HfSiO$_4$ (C2, monoclinic) by DFT (PBE) → directional harmonic mean hole mass ⟨1/m$_h$*⟩⁻¹ 1.587 m0
HgNdMgNa (F-43m, cubic), uniaxial strain ε = -1% along [001] by DFT (PBE) (remark: not the ground state) → density of states within about 0.2 eV of the Fermi energy 4.739 states/eV per atom, mean Fermi speed 0.647 10⁵ m/s, spin polarisation of the electronic states near the Fermi level 79.20 %, maximum local spin moment 3.480 Bohr magnetons
chalcopyrite MgSiN$_2$, at 5 GPa by DFT (PBE) → calculated direct gap E$_g$,dir 3.693 eV [expt.: MgSiN2 (Pna21): smallest direct gap = 6.35 eV (film, optical transmittance)]
CoNi3Ge2Si2 (Pm), +1.5% uniaxial strain along [001], other dimensions held by r2SCAN+rVV10 → density of states within about 0.2 eV of the Fermi energy 0.291 states/eV per atom
ordered Ga$_{0.5}$Al$_{0.5}$P (P3m1, trigonal), uniaxial strain ε = +1% along [1-100] by DFT (PBE) → average volume per atom 21.2 A^3/atom
SC16 GaAs (Pa-3, cubic), +1.5% biaxial strain parallel to (111) by Tersoff (force field) → average volume per atom 20.9 A^3/atom [expt.: unstrained GaAs (F-43m): volume = 22.59 Å³/atom (diffraction)]
MoWS$_2$Se$_2$, two-dimensional crystal by revPBE → conduction band minimum below the vacuum level 3.79 eV
VZnSrO$_4$ (I4mm, tetragonal) by DFT (r2SCAN) → density of states within about 0.2 eV of the Fermi energy 0.489 states/eV per atom, spin polarisation of the electronic states near the Fermi level 95.85 %, maximum local spin moment 0.722 Bohr magnetons
t-HfO$_2$, at 9 GPa by DFT (LDA) (remark: without LO-TO splitting) → highest phonon wavenumber at q = 0 (without LO–TO splitting) 720 cm^-1 [expt.: HfO2 (P21/c) at ambient pressure: highest zone-centre phonon = 773 cm⁻¹ (Raman scattering)]
GaIn$_3$Te$_2$Se$_2$ (F222, orthorhombic) by optB88-vdW (remark: doubtful: the gap is so narrow that the bands may be crossed or inverted) → calculated direct gap E$_g$,dir 0.188 eV
Fe$_3$SSe$_2$ (P-6m2, hexagonal), uniaxial strain ε = -0.8% along [1-100] by DFT (PBE) → average volume per atom 15.1 A^3/atom
GaB$_3$N$_2$P$_2$ (Pmm2, orthorhombic) by DFT (r2SCAN) → calculated E$_{gap}$ 0.80 eV
AgCoCu$_2$ (Pmmm, orthorhombic) by MACE-MPA-0 (machine-learned potential) → formation energy 0.22 eV atom⁻¹
GeZrTa2O8 (P-4m2, #115) by MACE-MPA-0 (machine-learned potential) → formation energy -2.67 eV atom⁻¹
LiKTe (P4/nmm, tetragonal), +1.5% biaxial strain parallel to (001) by WC → electron band mass 0.24 m0
TiTaCSn (P3m1, trigonal) by DFT (PBE) → density of states within about 0.2 eV of the Fermi energy 0.787 states/eV per atom
InGe (F-43m, cubic) by DFT (PBE) → density of states within about 0.2 eV of the Fermi energy 0.671 states/eV per atom, mean Fermi speed 6.930 10⁵ m/s
WZ InP by PBE0@PBE → calculated E$_{gap}$ 2.26 eV [expt.: InP (P63mc): band gap = 1.42 eV (nanostructure, 300 K, photoluminescence)]
InS, sheet by DFT (PBE) → lowest optical phonon frequency at Γ (imaginary shown as negative) 43.69 cm^-1
layered hexagonal AlN (P6$_3$/mmc, hexagonal), initial space group P63/mmc by HSE06@PBE → calculated direct gap E$_g$,dir 4.518 eV [expt.: AlN (F-43m): smallest direct gap = 5.93 eV (film, spectroscopic ellipsometry)]
MnIr$_2$Sr$_3$O$_9$ (P6$_3$mc, hexagonal) by PBE+U → lattice parameter along the a axis 5.699 Å, c lattice constant 14.13 Å
TaNbCN (P3m1), +0.5% biaxial strain in the (0001) plane by DFT (LDA) → density of states within about 0.2 eV of the Fermi energy 0.419 states/eV per atom, mean Fermi speed 4.523 10⁵ m/s
SnNiCu$_2$ (Pmmn, orthorhombic) by DFT (PBEsol) → ρ$_{calc}$ 9.532 g/cm3, mean NN distance 2.580 Å, lattice parameter along the a axis 4.276 Å, b 5.230 Å, c lattice constant 4.744 Å, ⟨d⟩ from the Cu site to its 12 NNs 2.654 Å
PbTiCSn (P3m1, trigonal) by DFT (LDA) → density of states within about 0.4 eV of the Fermi energy 0.618 states/eV per atom